Calculated properties

formula & space group & case & theory & remark & result & lab value \\
\hline
Cd2Zn3S5 & Cm & (010) surface, 7.8 Å film & WC & - & ionization potential 6.09 eV & - \\
InS2 & C2/m & - & HSE06+D3(BJ) & - & volume 21.8 Å³ per atom & - \\
RuAgO4 & C2/c & Mn at the Ru position, 1 in every 4 substituted & r²SCAN+rVV10 & - & substitution energy -2.03 eV & - \\
NbMoCo4 & P-3m1 & (10-10) surface, 4.0 Å thick layer & PBEsol+DMFT & - & calculated band gap 0.00 eV & - \\
SrAu2AgZn2 & P-3m1 & (10-10) surface, 15.4 Å thick layer & optB88-vdW & - & surface energy 1.23 J/m² & - \\
ordered In0.75Al0.25As & Fmm2 & - & r²SCAN+rVV10 & - & hole mass (harmonic mean over directions) 0.120 m_e & - \\
AlB2-type MgB2 & P6/mmm & Zr at the Mg position, 1 in every 24 substituted & BEEF-vdW & - & substitution energy -2.25 eV & - \\
LaIrZn & P-6m2 & (11-20) surface, 6.5 Å thick layer & DFT-r2SCAN & - & work function 3.40 eV & - \\
Ni2GeO4 & Fd-3m & Ta at the Ge position, 1 in every 4 substituted & DFT-r2SCAN & - & lattice constant a 8.306 Å; mean distance from the doped site to its 4 nearest neighbours 1.868 Å; change in volume per atom 3.087 % & - \\
Ti4FeRh & P4/mmm & (101) surface, 11.4 Å thick layer & DFT-HSE06 & - & density of states within about 0.2 eV of the Fermi level 0.555 states/eV per atom & - \\
TaNb2VN4 & P-6m2 & Cr at the vanadium position, 1 in every 4 substituted & HISS+SOC & - & density of states within about 0.4 eV of the Fermi level 0.095 states/eV per atom & - \\
Pt4AuCu & P4/mmm & neutral vacant Au site, 24-atom host supercell, chemical potentials taken from the elemental phases & DFT-PBEsol & - & defect formation energy 1.03 eV & - \\
AgIn2SbTe2 & Cm & Zn substituting for In, 1 in 12 & DFT-PBEsol & - & calculated gap between filled and empty levels 0.000 eV & - \\
Y2PdGa & Fm-3m & - & SG4 & - & density of states within about 0.4 eV of the Fermi level 0.666 states/eV per atom & - \\
D0a Cu3Al & - & - & WC & - & density of states within about 0.4 eV of the Fermi level 0.302 states/eV per atom & - \\
TiNiSi & P-62m & Ge substituting for Si (next to 3 Ni and 6 Ti), 1 in 9 & DFT-HSE06 & - & density of states within about 0.4 eV of the Fermi level 0.377 states/eV per atom & - \\
LaScPd2 & P4/mmm & (110) surface, 9.5 Å thick layer & r²SCAN+SOC & - & surface energy 0.90 J/m² & - \\
Ti6Ga2C & Fm-3m & - & rev-vdW-DF2 & - & density of states within about 0.4 eV of the Fermi level 1.087 states/eV per atom; spin polarisation near the Fermi level -2.22 %; largest spin moment on one atom 0.255 μB & - \\
Hf3Te & P1 & neutral Te vacancy, 32-atom cell & DFT-HSE06 & - & density of states within about 0.4 eV of the Fermi level 0.512 states/eV per atom & - \\
Sc7NiI12 & R-3 & neutral I interstitial, 40-atom cell, from the pure elements & DFT-r2SCAN & - & defect formation energy 0.78 eV & - \\
ScRhAu2 & I4/mmm & Zr substituting for Sc, 1 in 9 & SOGGA & - & density of states within about 0.4 eV of the Fermi level 0.440 states/eV per atom & - \\
Ti3RhZn2 & P4mm & (110) surface, 8.8 Å thick layer & DFT-r2SCAN & - & density of states within about 0.2 eV of the Fermi level 0.925 states/eV per atom & - \\
ordered Zr0.125Ti0.875Se & Cm & - & GFN1-xTB (tight binding) & - & density of states within about 0.4 eV of the Fermi level 3.153 states/eV per atom & - \\
Ba3RuFe2O9 & P-3m1 & - & DFT-PBEsol & - & net moment 0.65 μB per atom & - \\
ZrPdGe & Pnma & (001) surface, 15.4 Å thick layer & MS-B86bl & doubtful: it includes the strain energy of another functional's geometry & surface energy 2.21 J/m² & - \\
WMo3S4Te4 & Cm & neutral W antisite on the Te site (site 1 of 4), 24 atoms per supercell & r²SCAN+rVV10 & - & mean outward shift of the defect site's first shell of neighbours -0.069 Å; largest shift of a host atom 1.053 Å & - \\
Ga5PAs2Sb2 & I-4m2 & (100) surface, 6.2 Å thick layer & optB88-vdW & doubtful: it includes the strain energy of another functional's geometry & surface energy 0.66 J/m² & - \\
alpha-V2O5 & - & - & GW (G0W0 from HSE06) & - & calculated widest gap near the Fermi level 3.946 eV; calculated gap between filled and empty levels 3.946 eV & band gap = 2.06 eV (powder, diffuse reflectance) \\
Cu3Ru3Nb2 & P-3m1 & - & DFT-r2SCAN & - & density of states within about 0.4 eV of the Fermi level 0.558 states/eV per atom & - \\
Au5Cu4 & - & (001)-oriented film, approx. thickness 7 Å, Li instead of the outermost Au & DFT-PBEsol & doubtful & density of states within about 0.2 eV of the Fermi level 0.297 states/eV per atom & - \\
HfTaVC2 & R3m & neutral Ta antisite on the Hf site, 35-atom host supercell, chemical potentials taken from the elemental phases & DFT-r2SCAN & - & defect formation energy -0.08 eV & - \\
CoPt2Cu & - & (110)-oriented film, approx. thickness 8 Å, Ir instead of the outermost Co & DFT-r2SCAN & - & density of states within about 0.2 eV of the Fermi level 0.804 states/eV per atom; spin polarisation near the Fermi level -33.98 %; largest spin moment on one atom 2.234 μB & - \\